B<sub>i</sub> in orthorhombic MgHg<sub>2</sub>Se<sub>2</sub>S (space group Cmc2<sub>1</sub>) was studied in r2SCAN+rVV10 (remark: with one Hg atom pushed out of its site, may include the filling of a band), where its B–host binding energy for a single guest atom equals -2.32 eV.
Within HSE06, PtSc7B24O48 (space group P1) is found to have a calculated band-gap energy of 2.81 eV.
Within r²SCAN, a (112)-oriented surface of orthorhombic PrFe<sub>2</sub>GeC (space group Cmcm) is found to have a DFT-r2SCAN adsorption energy of atomic hydrogen of -1.026 eV, a r²SCAN adsorption energy of CO of -2.41 eV and an E<sub>ads</sub>(H) − E<sub>ads</sub>(CO) (r²SCAN) of 1.38 eV.
orthorhombic La<sub>3</sub>AsS<sub>6</sub> (space group Cmc2<sub>1</sub>) was studied in r²SCAN, where its heat of formation equals -1.90 eV atom⁻¹.
tetragonal KAg<sub>2</sub>AsO<sub>4</sub> (space group I-42m) was studied in r²SCAN, where its heat of formation equals -1.14 eV atom⁻¹.
Within r²SCAN, triclinic SrSi<sub>7</sub>P<sub>10</sub> (space group P1) is found to have an acceptor ionisation energy in the hydrogen-like model of 104.0 meV, an a<sub>B</sub>* of a hydrogen-like acceptor of 4.1 Å, an E<sub>b</sub> (hydrogenic donor) of 26.2 meV, an a<sub>B</sub>* of a hydrogen-like donor of 16.2 Å and a static dielectric constant for point-charge screening of 16.5.
tetragonal CdIn<sub>2</sub>GeN<sub>4</sub> (space group I-42m) was studied in r²SCAN, where its incompressibility equals 150 GPa.
rhombohedral ordered GeTe<sub>0.5</sub>Se<sub>0.5</sub> (space group R-3m) was studied in QSGW with the vertex, where its bandgap E<sub>g</sub> (QSGW + vertex) equals 0.56 eV and its vertex-corrected QSGW direct band gap equals 0.58 eV.
spinel iron orthogermanate was studied in r2SCAN+U, where its cell volume per atom equals 10.7 Å³/atom. In experiments on it, the volume is 10.63 Å³/atom (diffraction).
Within r²SCAN, Na2OsO5 (space group P21/c) is found to have a cell volume per atom of 12.7 Å³/atom.
Li<sub>Mg</sub> in trigonal ordered Mg<sub>0.5</sub>Zn<sub>0.5</sub>Se<sub>0.5</sub>S<sub>0.5</sub> (space group P3m1) was studied in r2SCAN, against HSE06's band edges, where its deepest defect level measured from the nearest band edge equals 0.49 eV and its acceptor energy level E<sub>A</sub> measured from the top of the valence band equals 0.49 eV.
CdI2-type hafnium ditelluride was studied in r2SCAN+rVV10, where its E<sub>exf</sub> equals 20.1 meV/Å^2.